First-principles data

With PET-OMAD-S (machine-learned potential), we obtain for ordered Ga0.6Al0.4As0.2Sb0.8 [R3m, rhombohedral] (remark: without LO-TO splitting) a highest zone-center phonon of 325 cm⁻¹.

Calculations on Pb5SSe2Te2 [I4mm] with PET-OMAD-S (machine-learned potential) yield a volume of 30 Å³ per atom.

With r²SCAN, we obtain for Mg2Cd3SSe4 [R3m] (+1.5% biaxial strain in the (0001) plane) a static dielectric constant of 9.

Calculations on Ba3Zr2PbO9 [P-3m1, trigonal] with GGA-PBEsol yield a volume of 15 Å³ per atom.

Calculations on Ti2NbSi2 [P4/mbm, tetragonal] (+3% uniaxial strain along [110]) with r²SCAN yield a lowest optical phonon at the zone centre (negative if imaginary) of 122.7 cm⁻¹.

With GGA-PBEsol, we obtain for Ti2VRh [P4/mmm, tetragonal] a lowest optical phonon at the zone centre (negative if imaginary) of 161.7 cm⁻¹.

With r²SCAN+rVV10, we obtain for NbGa [Cmmm, orthorhombic] a formation energy of -0.3 eV per atom.

With GGA-PBEsol, we obtain for diamond cubic Sn (-1% biaxial strain in the (111) plane) a density of states within about 0.2 eV of the Fermi level of 0.068 states/eV per atom, an energy relative to the unstrained cell of 1.940 meV/atom and a mean in-plane stress, positive in tension of -0.850 GPa.

With SOGGA, we obtain for ordered Ca3Mg0.5Cd1.5Ga [I4mm, tetragonal] a volume of 26 Å³ per atom.

Calculations on Au2ZnSiS4 [I-42m] with WC yield a formation energy of -0.3 eV per atom.

With PET-OMAD-S (machine-learned potential), we obtain for PdSn2 [Fm-3m, cubic] a longitudinal speed of sound in a polycrystal of 3.531 km/s, a transverse speed of sound in a polycrystal of 1.294 km/s and an elastic Debye temperature of 155.4 K. In the lab, PdSn2 (tetragonal, I41/acd) shows a Debye temperature of 172.2 K (calorimetric, low-temperature heat capacity).

With GGA-PBEsol, we obtain for delafossite AgInO2 [R-3m, rhombohedral] a highest zone-centre vibration of the computed cell of 600.6 cm⁻¹.

Calculations on TiPtAu2 [P4/mmm, tetragonal] with HSE yield a bulk modulus of 162 GPa.

With rVV10, we obtain for NiS6F2 [C2/m, monoclinic] a formation energy of -0.6 eV per atom.

Calculations on MoPb2 [I4/mcm, tetragonal] with mBEEF yield a volume of 22 Å³ per atom.

With GGA-PBEsol, we obtain for YCu2Al3 [P6/mmm, hexagonal] a formation energy of -0.4 eV per atom.